crystal & space group & system & theory & remark & result & observed \\
\hline
GeCSi6 & R3 & -1% biaxial strain in the (0001) plane & DFT (r2SCAN) & - & mean atomic volume 15.9 Å³/atom & - \\
MgSn$_2$GeO$_4$ & Cm & - & rev-vdW-DF2 & - & formation energy from the elements -1.65 eV atom⁻¹ & - \\
AlNO$_4$ & I-4 & - & GW (G₀W₀@PBE) & - & calculated band gap 8.90 eV & - \\
Zn$_3$S$_2$Se & P3m1 & - & PBE+D3(BJ) & doubtful: it includes the strain energy of another functional's geometry & formation energy from the elements -0.81 eV atom⁻¹ & - \\
ZrSiC$_2$ & R3m & - & DFT-PBEsol & - & mean atomic volume 13.1 Å³/atom & - \\
ordered W$_{0.5}$Mo$_{0.5}$SSe & - & freestanding sheet, +3.2% uniaxial strain along a shortest lattice vector & DFT (r2SCAN) & without LO-TO splitting & highest Γ-point phonon frequency 403 cm⁻¹ & - \\
Y$_2$LuScO$_6$ & R3 & R3 order with 100% unlike pairs & SevenNet-l3i5 (machine-learned potential) & - & mean atomic volume 13.7 Å³/atom & - \\
CaZn$_2$CdO$_4$ & Pm & - & DFT-PBE & - & calculated band gap 1.00 eV & - \\
GaAl$_2$AsSb$_2$ & P3m1 & - & DFT (LDA) & - & effective mass of electrons 0.06 m0 & - \\
ZnTiCO & R3m & +0.5% biaxial strain in the (10-10) plane & PET-OMat-S (machine-learned potential) & - & mean atomic volume 12.8 Å³/atom & - \\
ordered W$_{0.5}$Mo$_{0.5}$Se$_{1.5}$Te$_{0.5}$ & - & freestanding sheet, +1.5% uniaxial strain in its plane, at right angles to a shortest lattice vector, other dimensions held & RPBE & doubtful & valence band maximum below the vacuum level 5.19 eV & - \\
rutile vanadium dioxide & - & started as P21/c & DFT-PBEsol & - & DOS within ~0.4 eV of E$_F$ 0.555 states/eV per atom; spin polarization near the Fermi level 78.78 %; max. atomic spin moment m$_s$ 1.033 μB & - \\
zirconium diselenide & - & freestanding sheet, +6% uniaxial strain in its plane, at right angles to a shortest lattice vector, other dimensions held & HSE06@PBE & - & electron affinity χ 4.63 eV & - \\
TaSnS$_2$Se$_2$ & P3m1 & -2.4% biaxial strain in the (0001) plane & PBE+D3(BJ) & - & unit-cell edge length a 3.491 angstrom; cell parameter along the c axis 12.02 angstrom; mass density 6.831 g/cm3; average nearest-neighbour interatomic distance 2.550 angstrom; minimum first-shell distance around Sn 2.538 angstrom; maximum first-shell bond length around tin 2.642 angstrom & - \\
ordered Mg$_{0.5}$Hg$_{0.5}$I$_2$ & P-4m2 & +0.75% biaxial strain in the (001) plane & PBE+D3(BJ) & - & mean atomic volume 40.0 Å³/atom & - \\
beta-germanium telluride & - & - & DFT-PBEsol & - & mean atomic volume 25.7 Å³/atom & volume = 27.16 Å³/atom (diffraction) \\